Simulation summary

compound; space group; case; expt.; functional; remark; maximum zone-center phonon frequency (no LO-TO splitting) [1/cm]
ε-FeSi; P213; +1.6% uniaxial strain along [001]; unstrained FeSi (cubic, P213): highest zone-centre phonon 466 cm⁻¹ (single crystal, 20 K, infrared reflectivity with Kramers-Kronig analysis); DFT (PBE); without LO-TO splitting; 463
orthorhombic Ag3 Au8 Cu1; C222, orthorhombic; -; -; MACE-MPA-0 (machine-learned potential); without LO-TO splitting; 197
tetragonal Ba3 P2 S1 Zn1; P4/mmm, tetragonal; at p = 0.5 GPa; -; PBE+D3(BJ); without LO-TO splitting; 410
rhombohedral Hg1 Mg1 Se2; R3m, rhombohedral; -; -; DFT (PBEsol); without LO-TO splitting; 270